First-principles data

Compound & Symmetry & Case & Method & Calculated bandgap energy [eV] & expt. \\
\hline
Sc2InGaO6 & R3 & +1.5% uniaxial strain along [11-20], other dimensions held & mBJ & 5.1 & - \\
HgAt2 & I-42d & - & DFT (PBEsol) & 0.6 & - \\
LiLa2RuO6 & P21/c & - & r2SCAN meta-GGA & 1.0 & - \\
C4N5Se3 & P-1 & at 4.5 GPa & HSE12 & 0.0 & - \\
CaTiGeO5 & C2/c & - & TPSSh & 3.9 & - \\
CsH & Pm-3m & - & GW (G0W0 from PBE) & 4.5 & CsH (Fm-3m): band gap 4.4 eV (at zero pressure) \\
NiCrF6 & R-3, #148 & - & GAM & 0.0 & - \\
Al4Ni2CoPt & Amm2, #38 & - & OFR2 & 0.0 & - \\
In2Ag2STe3 & C2, #5 & - & HSEsol & 1.0 & - \\
CdPb3SSe3 & Imm2, #44 & uniaxial strain ε = -1% along [100] & M06-SX & 1.4 & - \\
C6H5FN2S2 & P21/c & - & HSE06+D3 & 3.9 & - \\
In3ZnAsSe4 & P1, #1 & - & DFT (PBEsol) & 0.7 & - \\
CoW2B2 & P4/mbm, #127 & - & PBEsol+SOC & 0.0 & - \\
Rb2MnF6 & P63mc & spins alternating (0001) planes & HSE06 hybrid DFT & 5.7 & - \\
PbCu7 & I4/mmm, #139 & - & r2SCAN meta-GGA & 0.0 & - \\
γ-TeO2 & P212121, #19 & applied [010]–[100] shear of +4.5% & TM & 3.1 & unstrained TeO2 (P41212): optical gap 3.5 eV \\
SnAg2BaSe3Te & P1, #1 & -1% biaxial strain parallel to (001) & WC & 0.2 & - \\
C10H6Cl6N2O2 & P-1, #2 & - & HSE06+D3(BJ) & 3.7 & - \\
CaKPO4 & P21/c, #14 & - & DSH & 8.8 & - \\
H8TiN2F6 & P-3m1, #164 & - & HSE06+D3 & 7.2 & - \\
Cs2GeClBr5 & I4mm, #107 & - & CAM-B3LYP & 5.0 & - \\
RuFeP4 & P2/m & - & HSE06 hybrid DFT & 1.1 & - \\
Zr2SnSrO6 & R3, #146 & external pressure of 8 GPa & DD-r²SCANH & 4.3 & - \\
AgZrGe & I4/mmm, #139 & lattice parameters set to ZrCuGe values & OFR2 & 0.0 & - \\
Mg2BaSi2O7 & C2/c, #15 & uniaxial strain ε = +2% along [100] & r2SCAN meta-GGA & 5.4 & - \\
hexagonal InGaO3 & P63/mmc & +1.12% shear strain between [11-20] and [0001] & GW (G0W0 from r²SCAN) & 3.4 & unstrained InGaO3 (β-Ga2O3 type, C2/m): band gap 3.3 eV (approximate) \\
CuCa2Ge2 & C2/m, #12 & - & r2SCAN meta-GGA & 0.0 & - \\
MnCoZn2 & P4/mmm & - & HSE06 hybrid DFT & 0.0 & - \\
AlGaSe2 & I4/mcm, #140 & - & HSE06 hybrid DFT & 0.6 & - \\
Ba2In2O5 & Ima2 & +2% uniaxial strain along [010], other dimensions held & r²SCAN+D3(BJ) & 1.4 & Ba2In2O5 (Ima2): optical gap 2.94 eV (at an unstated temperature, by diffuse reflectance spectroscopy, on a polycrystal) \\
TiSi2O6 & C2 & +1.8% shear strain between [001] and [010] & rSCAN & 4.7 & - \\
Ga2Te5 & I4/m & +2% uniaxial strain along [100] & GW (G0W0 from HSE06) & 1.9 & Ga2Te5 (I4/m): smallest direct gap 1.36 eV (film, optical absorption corrected for scattering) \\